First-principles data

Calculations on AgPS (space group Pnma) (+2.4% biaxial strain in the (001) plane) with DFT (PBEsol) yield a softest optical mode frequency at q = 0 (negative if unstable) of 20.82 cm^-1. With DFT (r2SCAN), we obtain for Sc2NbSiO7 (space group Cm, No. 8) (same cell size and shape as Sc2NbVO7) a softest optical mode frequency at q = 0 (negative if unstable) of 64.39 cm^-1. Calculations on LaBi2O4Br (space group P4/mmm) with CAM-B3LYP yield a softest optical mode frequency at q = 0 (negative if unstable) of 46.25 cm^-1. With DFT (PBEsol), we obtain for 15R-SiC a softest optical mode frequency at q = 0 (negative if unstable) of 161.4 cm^-1, an average high-frequency dielectric constant of 7.186, an isotropically averaged refractive index n(λ → ∞) of 2.681 and a birefringence (n_e − n_o) of 0.051. When it is measured, the electronic permittivity is 6.52 (15R, in the basal plane, 300 K) and the refractive index is 2.65 (15R, in the basal plane). When SiC (15-layer polytype, R3m) is measured, the size of the birefringence is 0.0474 (doped, at 584 nm, interference fringes in a prism). With vdW-DF3-opt1, we obtain for L12 Pd3Sn (space group Pm-3m) (+1% biaxial strain in the (110) plane) a softest optical mode frequency at q = 0 (negative if unstable) of 107.8 cm^-1. Calculations on Al5C3N (space group P6_3mc, No. 186) (biaxially strained by +2% in the (0001) plane, cell otherwise fixed) with DFT (PBEsol) yield a softest optical mode frequency at q = 0 (negative if unstable) of 79.99 cm^-1, an average high-frequency dielectric constant of 7.443 and an isotropically averaged refractive index n(λ → ∞) of 2.728. With AM05, we obtain for Sc2N (space group P-3m1, No. 164) a softest optical mode frequency at q = 0 (negative if unstable) of 211.4 cm^-1. Calculations on Li3VSe4 (space group P-43m, No. 215) with PET-OMat-S (machine-learned potential) yield a softest optical mode frequency at q = 0 (negative if unstable) of 43.09 cm^-1, a mean phonon thermal conductivity κ_ph at a temperature of 300 K of 0.954 W/m-K and an isotropic average of the lattice thermal conductivity tensor at 300 K in the absence of isotopic disorder of 0.963 W/m-K. Calculations on GaAl3N4 (space group P-4m2, No. 115) with DFT (r2SCAN) yield a softest optical mode frequency at q = 0 (negative if unstable) of 190.1 cm^-1, a mean phonon thermal conductivity κ_ph at a temperature of 300 K of 125.2 W/m-K, a 300 K lattice thermal conductivity (LTC) transverse to the c axis of 149.2 W/m-K, a κ_ph ∥ c at 300 K of 77.14 W/m-K and an isotropic average of the lattice thermal conductivity tensor at 300 K in the absence of isotopic disorder of 129.9 W/m-K. Calculations on Hf2Si (space group I4/mcm) with BEEF-vdW yield a softest optical mode frequency at q = 0 (negative if unstable) of 109.6 cm^-1. Calculations on Mg2Pd3Sb (space group P-3m1) with PET-MAD-S 1.6 (machine-learned potential) yield a softest optical mode frequency at q = 0 (negative if unstable) of 72.73 cm^-1. With DFT (PBEsol), we obtain for RuIr5 (space group Cmmm, No. 65) ((001) biaxial strain, ε = +1%) a softest optical mode frequency at q = 0 (negative if unstable) of 118.8 cm^-1.